Calculated properties

| Compound | Space group | System | measured | Method | Theoretical band gap [eV] |
|---|---|---|---|---|---|
| Si4C3Ge | P3m1, trigonal | - | - | r²SCAN+rVV10 | 0.0 |
| Cu2PdSn | P2_1/m, monoclinic | +0.5% biaxial strain in the (001) plane | - | PBEsol | 0.0 |
| AuAgHg2 | Pmm2, orthorhombic | - | - | optB88-vdW | 0.0 |
| NbS2Cl2 | - | sheet | - | HSE06@PBE | 2.6 |
| SnSiGe2 | P-4m2, tetragonal | - | - | vdW-DF-cx | 0.0 |
| InBa2NbO6 | P4/mmm, tetragonal | - | - | GW (G0W0@PBEsol) | 1.8 |
| BiTeCl | P6_3mc, hexagonal | +1.6% biaxial strain in the (0001) plane, other dimensions held | unstrained BiTeCl (polar hexagonal layered, P63mc): band gap = 0.7 eV (optical spectroscopy) | PBE0 | 2.3 |
| HgGaTe2 | R-3m, rhombohedral | on the lattice of InGaTe2 | - | r2SCAN | 0.0 |
| Cd2BiPTe6 | P31m, trigonal | - | - | PBEsol+D3(BJ) | 0.0 |
| Na2HCl | R-3m | +3% biaxial strain in the (0001) plane, other dimensions held | - | PBEsol | 3.7 |
| BaTi2O5 | C2, monoclinic | - | band gap = 3.4 eV (single crystal, optical absorption edge) | PBE0 | 4.3 |
| Tl2SiF6 | Fm-3m, cubic | -2% biaxial strain in the (111) plane | - | HSE06@PBE | 6.0 |
| ScTaO4 | Pnc2, orthorhombic | - | - | HSE06 | 5.2 |
| sillimanite (Al2SiO5) | - | +3% biaxial strain in the (100) plane | unstrained Al2SiO5 (Pnma): band gap = 9.1 eV (single crystal, XPS valence edge plus core-level electron energy loss onset) | HSE06@PBE | 6.6 |
| GeSi7 | R3, rhombohedral | -0.5% biaxial strain in the (0001) plane | - | GFN1-xTB (tight binding) | 0.0 |
| cubic BaZrO3 | Pm-3m | - | band gap = 5.3 eV (cubic perovskite) | BLYP | 3.2 |
| AlB3N4 | Pmm2, orthorhombic | at 2 GPa | - | HSE06@PBE | 3.7 |
| MgZnO2 | R-3m, rhombohedral | - | MgZnO2 (alloy, P63mc): band gap = 4.5 eV (film) | HSE06@PBE | 4.5 |
| Ca2ScNbO6 | P4/mmm, tetragonal | - | - | r2SCAN | 1.7 |
| h-MgO | - | - | MgO (Fm-3m): band gap = 7.77 eV | HSE06@PBE | 4.9 |
| AgAu3O2 | R-3m, rhombohedral | - | - | PBE0 | 2.5 |
| InGa3O6 | R3 | - | In0.5Ga1.5O3 (alloy, monoclinic beta-Ga2O3 type (dominant), C2/m): band gap = 4.55 eV (film) | LDA | 2.0 |
| GeSnO4 | Cmmm, orthorhombic | - | - | GW (G0W0@PBEsol) | 2.7 |
| NbMoRu2 | P4/mmm | -0.75% biaxial strain in the (100) plane | - | PBE | 0.0 |